DFT results

HfZr2N3 (space group P21/m)
functional: DFT (PBEsol)
lattice constant a: 4.534 Å
lattice constant b: 4.535 Å
lattice constant c: 7.167 Å

ordered Ga0.75Al0.25P (space group R3m), cadmium replacing aluminum, 1/4 substitution
functional: DFT (PBEsol)
lattice constant a: 3.852 Å
lattice constant c: 38.08 Å
mean distance from the doped site to its 4 nearest neighbours: 2.486 Å
change in volume per atom: 1.046 %

YRu2Si2 (space group I4/mmm)
functional: DFT (PBEsol)
lattice constant a: 4.136 Å
lattice constant c: 9.506 Å
density: 7.090 g/cm³
mean distance to the nearest neighbour: 2.514 Å
shortest distance between two atoms: 2.355 Å
experiment: a = 4.158, c = 9.546 Å (ThCr2Si2-type body-centered tetragonal, quoted experimental structure)

Ag2GaAlSe4 (space group I-4)
functional: DFT (PBEsol)
lattice constant a: 5.923 Å
lattice constant c: 11.08 Å

Ti4Cu2O (space group F-43m)
functional: DFT (PBEsol)
lattice constant a: 11.32 Å

WMo3S3Te5 (space group Cm)
functional: r2SCAN+rVV10
lattice constant a: 27.91 Å
lattice constant b: 3.402 Å
lattice constant c: 5.863 Å

KSbSe2 (space group P2/c)
functional: DFT (PBE)
lattice constant a: 6.685 Å
lattice constant b: 6.631 Å
lattice constant c: 13.54 Å

TlInP2S7 (space group C2), Ge substituting for P, 16.7% Ge
functional: DFT (PBE)
lattice constant a: 8.988 Å
lattice constant b: 10.10 Å
lattice constant c: 6.887 Å
mean distance from the doped site to its 4 nearest neighbours: 2.246 Å
change in volume per atom: 0.175 %

ZrO2 (zirconium(IV) oxide) (space group P42/nmc)
functional: DFT (r2SCAN)
lattice constant a: 3.601 Å
lattice constant c: 5.228 Å
density: 6.036 g/cm³
mean distance to the nearest neighbour: 2.074 Å
shortest distance between two atoms: 2.074 Å
experiment: a = 5.11 Å (tetragonal, face-centred fluorite-type cell), density = 6.1 g/cm³ (tetragonal, theoretical density)

Ba4Nb2O9 (space group P63/m)
functional: DFT (PBEsol)
lattice constant a: 6.037 Å
lattice constant c: 16.44 Å

BeZn2S2Te (space group Imm2)
functional: DFT (r2SCAN)
lattice constant a: 3.853 Å
lattice constant b: 3.890 Å
lattice constant c: 16.42 Å
density: 4.473 g/cm³
mean distance to the nearest neighbour: 2.313 Å
shortest distance between two atoms: 2.214 Å

CaBeTiPb2 (space group P4/nmm)
functional: DFT (PBE)
lattice constant a: 4.488 Å
lattice constant c: 11.72 Å
density: 7.192 g/cm³
mean distance to the nearest neighbour: 2.786 Å
shortest distance between two atoms: 2.465 Å

MnCo2 (space group P-3m1), Ni substituting for Mn, 1 in 9
functional: DFT-LDA
lattice constant a: 2.394 Å
lattice constant c: 5.874 Å
mean distance from the doped site to its 12 nearest neighbours: 2.404 Å
change in volume per atom: -0.084 %

ordered Hf0.25Ti0.75O2 (space group Cmmm)
functional: DFT (PBEsol)
lattice constant a: 6.565 Å
lattice constant b: 6.606 Å
lattice constant c: 6.041 Å

ordered Ge0.375Si0.625 (space group R3m), arsenic replacing silicon (site 5 of 5), with 20% arsenic
functional: DFT (PBEsol)
lattice constant a: 3.986 Å
lattice constant c: 37.59 Å
mean distance from the doped site to its 4 nearest neighbours: 2.435 Å
change in volume per atom: 2.876 %

MgCdZn4O6 (space group P3m1)
functional: DFT (PBE)
lattice constant a: 3.335 Å
lattice constant c: 16.28 Å